Computed values

Formula & Space group & System & Method & Remark & Result & measured \\
\hline
ordered AlAs$_{0.5}$Sb$_{0.5}$ & P3m1 & neutral point defect Sb$_{Al}$ (next to 1 As and 3 Sb), 36-atom cell, from the pure elements & DFT-PBEsol & - & defect formation energy 1.80 eV & - \\
ordered Ga$_{1.5}$Al$_{0.5}$O$_3$ & R3 & neutral point defect Vac$_{Al}$, 40-atom cell & DFT-PBEsol & - & net spin moment of the cell 2.999 μB; largest spin moment on one atom 0.324 μB & - \\
3C-GaP & - & - & DFT-PBEsol & - & lattice constant a 5.437 Å & a = 5.451 Å (powder X-ray diffraction) \\
MoWSe$_2$Te$_2$ & P3m1 & neutral point defect Te$_{Se}$ (next to 3 W), 24-atom cell, from the pure elements & DFT-PBE & doubtful: it includes the strain energy of another functional's geometry & defect formation energy 0.76 eV & - \\